Calculated properties

Crystal & Space group & Case & Functional & Remark & Result & experimental value \\
\hline
wurtzite-derived Mg2SbN3 & Cmc21 & at 600 K & DFT (r2SCAN) & - & lattice thermal conductivity 18 W/(m K); isotopically pure lattice thermal conductivity 19 W/(m K); lattice thermal conductivity in 100 nm grains 9.4 W/(m K); lattice thermal diffusivity 6.6 mm²/s; isochoric heat capacity 2.80 MJ/(m³ K); heat capacity weighted anharmonic linewidth percent of frequency 1.2 & - \\
LaSeF & P-6m2 & - & r2SCAN + spin-orbit coupling & - & undoped carriers of each sign (900 K) 2.8e+15 per cm³ & - \\
orthorhombic NiNb2O6 (nickel niobate) & Pbcn, No. 60 & - & r2SCAN+U & without LO-TO splitting & top optical phonon 878 cm⁻¹ & highest zone-centre phonon = 882 cm⁻¹ (columbite, orthorhombic, powder, 300 K, micro-Raman) \\
rhombohedral FeRh4Si2 (iron rhodium silicide) & R-3m, No. 166 & - & DFT-PBEsol & - & resistivity at 300 K 10.0 μΩ cm & - \\
tetragonal K4Ru2OCl10 (potassium μ-oxo-bis(pentachlororuthenate(IV))) & I4/mmm, No. 139 & at 300 K & r2SCAN+rVV10 & - & lattice thermal conductivity (a) 0.55 W/(m K); lattice thermal conductivity (b) 0.55 W/(m K); lattice thermal conductivity (c) 0.55 W/(m K) & - \\
rhombohedral Cr4SnSe8 (chromium tin selenide) & R-3m, No. 166 & at 300 K & DFT (r2SCAN) & - & frequency below which heat is carried in 100 nm grains (50%) 47 cm-1; frequency below which heat is carried in 100 nm grains (90%) 95 cm-1 & - \\
ZrF4 & P42/m & - & hybrid DFT (HSE06) & - & electronic permittivity 2.57; refractive index 1.60; birefringence 0.003; reflectance below the gap 0.054; electronic polarisability 4.98 Å³ per formula unit & ZrF4 (monoclinic, C2/c): refractive index = 1.59 (at 589 nm, single value) \\
monoclinic CdSeTeZn & Cc, No. 9 & p-type transport & HSE06 + spin-orbit coupling & - & Seebeck coefficient at 300 K (doping 1e+18 per cm³) 413 μV/K; Seebeck coefficient at 300 K (doping 1e+19 per cm³) 232 μV/K; Seebeck coefficient at 300 K (doping 1e+20 per cm³) 111 μV/K; Seebeck coefficient at 300 K (doping 1e+21 per cm³) 36 μV/K & - \\